Simulation summary

compound & symmetry & case & theory & remark & result & measured \\
\hline
marcasite-type RuAs2 & Pnnm & - & GW (G0W0 from PBEsol) & - & calculated E_gap 0.78 eV & band gap 0.69 eV (powder, temperature-dependent resistivity) \\
antifluorite Rh2P & - & - & GGA-PBE & - & average volume per atom 14.3 A^3/atom & volume 13.90 Å³/atom (diffraction) \\
antifluorite Na2Se & No. 225 & pressure: 0.5 GPa & HSE06@PBE & - & calculated E_gap 3.02 eV & - \\
LiBeAs & No. 129 & - & PET-OMAD-S (machine-learned potential) & without LO-TO splitting & ω_max(Γ) 558 cm^-1 & - \\
AgAl & I41/amd & - & GGA-PBEsol & - & density 6.891 g/cc; average nearest-neighbor distance 2.813 angstrom; cell parameter a 3.978 angstrom; unit-cell edge length c 8.214 angstrom; mean bond length between the Ag site and its 12 nearest neighbours 2.844 angstrom & - \\
BaAl4 & No. 139 & - & GGA-PBEsol & - & density 3.554 g/cc; average nearest-neighbor distance 2.834 angstrom; cell parameter a 4.519 angstrom; unit-cell edge length c 11.22 angstrom; mean bond length between the Ba site and its 16 nearest neighbours 3.531 angstrom & density 3.54 g/cm³ (X-ray density), a = 4.566 Å (BaAl4 type) \\
cubic K3Sb & No. 225 & - & HSE06@PBE & - & calculated E_gap 1.45 eV & band gap 1.4 eV (cubic, p-type photocathode) \\
Pt2Mo-type VNi2 & No. 71 & - & GGA-PBEsol & - & ΔE_f -0.26 eV/atom & - \\
KAlSi & F-43m & - & PBEsol+D3(BJ) & - & directional harmonic mean hole mass ⟨1/m_h*⟩⁻¹ 0.151 m_e & - \\
zinc-blende GaSb & F-43m & +2.25% uniaxial strain along [111], other dimensions held & PBE0 & - & calculated smallest direct gap 1.284 eV & unstrained GaSb (sphalerite, F-43m): band gap 0.68 eV (298 K) \\
cubic double perovskite Ba2MgWO6 & - & pressure: 5 GPa & GGA-PBEsol & without LO-TO splitting & ω_max(Γ) 833 cm^-1 & Ba2MgWO6 (ordered perovskite, Fm-3m) at ambient pressure: highest zone-centre phonon 817 cm⁻¹ (nu1 mode of WO6 octahedron, Raman) \\
CdCN2 & No. 166 & - & PET-MAD-S 1.6 (machine-learned potential) & - & mean κ_lat (T = 300 K) 5.560 W/(m K); phonon thermal conductivity κ_ph in the plane normal to c at 300 K 5.355 W/(m K); lattice thermal conductivity parallel to c (300 K) 5.970 W/(m K); Tr(κ_L)/3 at 300 K with zero isotopic mass variance 5.603 W/(m K) & - \\